Computed values

Sn₂Ge₃Si₇ [Pm], neutral antisite silicon on the tin sublattice (next to 4 Si), 24-atom supercell, referenced to the pure elements by HSE06 (remark: doubtful: it includes the strain energy of another functional's geometry) => defect formation energy -0.28 eV
Cu₂Ga₄P₂SeS₃ [C2] by PET-OMAD-S (machine-learned potential) => K0 79 GPa
MgGeP2 [I-42d], Ag substituting for Mg, 6.25% Ag by vdW-DF2 (remark: doubtful: the moment doesn't fit the electron count, so bands are partly filled on this k-mesh) => computed maximum gap around the Fermi energy 1.337 eV, computed E_LUMO − E_HOMO 0.000 eV; vs expt.: undoped MgGeP2 (sphalerite, F-43m): band gap 2.0 eV
HfTiC2 [R3m] by PBEsol => enthalpy of formation -0.92 eV per atom
MgHfSn2 [R-3m], (10-10) surface, 5.7 Å film by r²SCAN (remark: doubtful) => near-Fermi-level density of states (DOS, window half-width ≈ 0.2 eV) 0.515 states/eV per atom
Co2Ni6SiGe3 [Pm], neutral Si-on-Co antisite (next to 3 Ge, 8 Ni and 2 Si), 24-atom cell, from the pure elements by PET-OMat-S (machine-learned potential) => defect formation energy 1.06 eV
CaMgGa₂Al(1 0 0) slab [I-4m2], 6.4 Å thin film by MS0 (remark: doubtful: it includes the strain energy of another functional's geometry) => surface energy per unit area 1.07 J/m2
Ca₃SbBr₃ [Pm-3m], neutral vacancy on the antimony sublattice, 28-atom supercell, referenced to the pure elements by r²SCAN => defect formation energy 4.51 eV
Pd₄Cu₃As [I4/mmm], substitutional phosphorus on the arsenic site, 1 of 4 replaced by r²SCAN => near-Fermi-level density of states (DOS, window half-width ≈ 0.4 eV) 0.396 states/eV per atom
Ag₂IrF₆ [P-31m], neutral vacancy on the fluorine sublattice, 27 atoms/cell by LDA => near-Fermi-level density of states (DOS, window half-width ≈ 0.4 eV) 0.703 states/eV per atom, spin polarization near the Fermi level -24.62 %, total spin moment per cell 1.992 μ_B, maximum local spin moment 0.451 μ_B
Ag2TeS [Cmc21], (100) surface, 6.7 Å film by HSE06 => computed E_gap 1.32 eV
Fe₂Co₂Al [R-3m] by r²SCAN => net magnetization 1.69 μ_B/atom
La₈P₄Se₂S [C2/m] by r²SCAN => volume 29.3 Å3/atom
Sc₄FeCo₃(1 0 0) slab [I4/mmm], 8.7 Å thin film by HISS => near-Fermi-level density of states (DOS, window half-width ≈ 0.2 eV) 0.242 states/eV per atom, maximum local spin moment 2.724 μ_B
Hf3Zn2In, (101) film, about 12 Å thick ({301} on the underlying tetragonal axes), with Ag for the outermost Zn by HSE06 => E_vac − EF 3.88 eV
CaYRh₄Sn₂(11-20) slab [P-6m2], 4.4 Å thin film by r²SCAN+SOC (remark: doubtful: it includes the strain energy of another functional's geometry) => surface energy per unit area 1.30 J/m2
MgLi₂SiSTe₃ [Cm] by PBEsol => Hill-averaged shear modulus GH 11.82 GPa, Young's modulus (Voigt–Reuss–Hill average) 31.63 GPa, frequency of the highest optical mode at Γ in the computed cell 462.9 cm^-1, ν_VRH 0.338, polycrystalline P-wave velocity 3.605 km/s, speed of sound (shear waves, polycrystal) 1.783 km/s
Ca2InBiN [P4/mmm], neutral Ca-on-In antisite, 30-atom cell, from the pure elements by LDA (remark: doubtful: it includes the strain energy of another functional's geometry) => defect formation energy -2.18 eV
Sr₂CuSi₂O₇ [P-42₁m], substitutional indium on the copper site, 1 of 4 replaced by PBEsol => total spin moment per cell 2 μ_B, maximum local spin moment 0.517 μ_B
Cr₂Co(0 0 1) slab [I4/mmm], 11.1 Å thin film by HSE06 (remark: doubtful) => E_vac − EF 4.96 eV
Ag₂Cu₇ [Immm] by r²SCAN+D4 => volume 12.6 Å3/atom
Nb₄N₅(1 0 0) slab [I4/m], 6.8 Å thin film by r²SCAN => surface energy per unit area 1.95 J/m2
CuInSiSe₄ [I-4], substitutional boron on the silicon site, 1 of 5 replaced by r²SCAN => lattice constant a 5.831 Å, cell length c 10.23 Å, average nearest-neighbor distance at the 4-coordinate dopant site 2.078 Å, relative change in mean atomic volume -1.425 %
Sc3HfSn2C2 [P3m1] by PBEsol => near-Fermi-level density of states (DOS, window half-width ≈ 0.4 eV) 0.331 states/eV per atom
HfCu₂Al [P6₃/mmc], neutral antisite aluminum on the hafnium sublattice, 32-atom supercell, referenced to the pure elements by r²SCAN => defect formation energy 1.39 eV
SrMoNiP₂ [I-4m2], neutral vacancy on the strontium sublattice, 25 atoms/cell by r²SCAN => mean outward relaxation of the nearest neighbours around the defect 0.010 Å, maximum host-atom displacement Δr_max 0.190 Å
Ti₄N₃ [R-3m] by HSE06 => near-Fermi-level density of states (DOS, window half-width ≈ 0.2 eV) 0.341 states/eV per atom
BaWO₄ [P2₁/m] by PET-OMAD-S (machine-learned potential) => volume 14.6 Å3/atom
NbMo₂CrC₂ [P3m1], substitutional zirconium on the niobium site, 1 of 4 replaced by PBEsol (remark: doubtful: the average over energy may be far from the value at the Fermi level itself, and can even change the other way) => near-Fermi-level density of states (DOS, window half-width ≈ 0.4 eV) 0.582 states/eV per atom
zircon-type ScVO4 [I41/amd] by PBEsol0 => computed maximum gap around the Fermi energy 5.021 eV, computed E_LUMO − E_HOMO 5.021 eV; vs expt.: optical gap 3.49 eV (77 K, lowest band of the luminescence excitation spectrum)
NbAu₂Ag(1 1 0) slab [P4/mmm], 4.1 Å thin film by r²SCAN => near-Fermi-level density of states (DOS, window half-width ≈ 0.2 eV) 0.707 states/eV per atom
Fe₂Co₂Al₇ [C2/m] by EAM (force field) => volume 15.1 Å3/atom